Computed values

LiH (Fm-3m); r2SCAN+D4; TO phonon at Γ 609 cm⁻¹ [experiment: zone-centre TO phonon 584 cm⁻¹ (table mostly at 300 K)]
BaMn2Sb2 (I4/mmm); HSE06, corrected for spin-orbit coupling; theoretical band gap 0.8 eV [experiment: band gap 0.41 eV (tetragonal ThCr2Si2-type, four-probe electrical resistivity)]
tetragonal Ga₃Nb₅ (I4/mcm); SCAN; volume 17 Å³ per atom [experiment: volume 16.78 Å³/atom (diffraction)]
monoclinic Li2ZrO3 (C2/c); revPBE+D3; volume 10 Å³ per atom
body-centered cubic tantalum metal; optB86b-vdW; longitudinal speed of sound 4.16 km/s; transverse speed of sound 1.96 km/s; Debye temperature 251 K [experiment: longitudinal speed of sound 4.1 km/s (polycrystal, 293 K), transverse speed of sound 2040 m/s, or 2.04 km/s (polycrystal), Debye temperature 240 K (compiled low-temperature limit)]
orthorhombic LaGaO3 (Pnma); DFT (PBEsol); volume 12 Å³ per atom [experiment: volume 11.78 Å³/atom (diffraction)]
trigonal Ca(OH)₂ (hydrated lime) (P3̄m1); HSEsol; highest phonon at Γ with LO-TO splitting 3858 cm⁻¹
Magnéli phase O₂₉W₁₀; vdW-DF3-opt2; formation energy -2.3 eV per atom [experiment: formation enthalpy -16200 kJ/mol for W20O58, or -2.15 eV/atom (monoclinic)]